{"compound": "GaAlPSb(11-20) surface", "space_group": "R3m, rhombohedral", "system": "6.2 Å thick layer", "method": "PBE+D3", "electron affinity [eV]": 4.87}
{"compound": "SnO2 (tin(IV) oxide)", "space_group": "P4_2/nmc, tetragonal", "method": "DFT-r2SCAN", "highest zone-centre vibration of the computed cell [cm⁻¹]": 736.0}
{"compound": "hcp metallic silver", "space_group": "P6_3/mmc, hexagonal", "expt.": "volume 17.81 Å³/atom (diffraction)", "method": "MACE-MPA-0 (machine-learned potential)", "volume [Å³ per atom]": 18.0}
{"compound": "CdHgTe2", "space_group": "P3m1", "system": "(11-20) surface, 6.9 Å film", "method": "DFT (LDA)", "remark": "doubtful: it includes the strain energy of another functional's geometry", "surface energy [J/m²]": 0.29}
{"compound": "gallium aluminum phosphide (Ga4AlP5)", "space_group": "Imm2, orthorhombic", "method": "PET-MAD-S 1.6 (machine-learned potential)", "lowest optical phonon at the zone centre (negative if imaginary) [cm⁻¹]": 80.94}
{"compound": "Sb4Se3Te2S", "space_group": "Cm", "method": "r²SCAN+D4", "remark": "doubtful: it includes the strain energy of another functional's geometry", "formation energy [eV per atom]": -0.20}
{"compound": "VGeO4(100) surface", "space_group": "Cmmm, orthorhombic", "system": "6.3 Å thick layer", "method": "DFT-PBEsol", "magnetic moment [μB per atom]": 0.17}
{"compound": "vanadium tantalum carbide (VTaC2)", "system": "slab model of the (11-20) surface, t_film ≈ 9 Å, surface ∥ parent {110}_cubic, outermost V → Hf", "method": "DFT-PBE", "density of states within about 0.2 eV of the Fermi level [states/eV per atom]": 0.481}
{"compound": "K10Au2As3P", "space_group": "P3m1, trigonal", "method": "revPBE", "electron effective mass [electron masses]": 0.26}
{"compound": "protactinium antimonide (Pa3Sb4)", "space_group": "I-43d, cubic", "system": "neutral interstitial Pa, 28 atoms/cell", "method": "DFT-PBEsol", "density of states within about 0.4 eV of the Fermi level [states/eV per atom]": 1.957}
{"compound": "Ag4AlGa3Se4Te4", "space_group": "C2, monoclinic", "method": "DFT-r2SCAN", "remark": "doubtful: it includes the strain energy of another functional's geometry", "energy of mixing from AgAlSeTe and AgGaSeTe in the I212121 structure [meV/atom]": 0.582}
{"compound": "hafnium tantalum carbide (HfTa2C3)", "space_group": "I4/mmm, tetragonal", "method": "MACE-MPA-0 (machine-learned potential)", "bulk modulus [GPa]": 343}
{"compound": "thortveitite (scandium pyrosilicate)", "space_group": "C2/m, monoclinic", "system": "(110)-oriented surface, 10.1 Å thick layer", "method": "rigid-ion Morse (force field)", "surface energy [J/m²]": 1.15}
{"compound": "beryllium aluminum boride (BeAlB)", "space_group": "F-43m, cubic", "method": "DFT-r2SCAN", "remark": "doubtful: it includes the strain energy of another functional's geometry", "formation energy [eV per atom]": -0.08}
{"compound": "intermetallic CdAg(11-20) surface", "space_group": "P-6m2, hexagonal", "system": "10.5 Å thick layer", "method": "DFT-PBEsol", "surface energy [J/m²]": 0.89}
{"compound": "Al (aluminium)", "system": "(311)-oriented surface, 3.6 Å thick layer", "method": "WC", "density of states within about 0.2 eV of the Fermi level [states/eV per atom]": 0.637}